Calculated properties

Within DFT-HSE06, tetragonal AgNa2VSe4 (No. 121) (at the lattice parameters of KNa2VSe4) is found to have an electron band mass of 0.82 mₑ. Within DFT-r2SCAN, Hg2STe (R3m) is found to have a density of electronic states g(E) within roughly 0.2 eV on either side of the Fermi level of 0.061 states/eV per atom. Within HSE06+BSE, 3C-AlN is found to have a refractive index at λ = 589 nm from the Bethe–Salpeter equation of 2.270. When AlN (phase not stated) is measured, the refractive index is 2.2 (visible light). Within PET-OMat-S (machine-learned potential), hexagonal SrCaNI (No. 187) is found to have a bulk modulus B of 45 GPa. Within DFT-r2SCAN, rhombohedral SrSnF6 (No. 166) is found to have a lowest q = 0 optical phonon frequency ν_opt (minus sign if imaginary) of -67.91 cm⁻¹. Within r2SCAN+D3(BJ), triclinic C14H16Ag2N6O8 (No. 2) (at 2 gigapascals) is found to have an atomic volume of 8.9 Å³/atom. As measured, C14H16Ag2N6O8 (P-1) at ambient pressure has a volume of 9.93 Å³/atom (173 K, diffraction). Within DFT-PBEsol, tetragonal Fe2NiZnC (No. 123) (↑↑↓ spin order) is found to have a density of electronic states g(E) within roughly 0.4 eV on either side of the Fermi level of 0.838 states/eV per atom, a DOS spin polarization near E_F of -16.83 %, a maximum site-projected spin moment of 1.560 μB and an energy difference E − E(ferromagnetic start) of 11.55 meV per Fe atom. orthorhombic MoAg (No. 51) was studied in DFT-PBEsol, where its atomic volume equals 15.8 Å³/atom.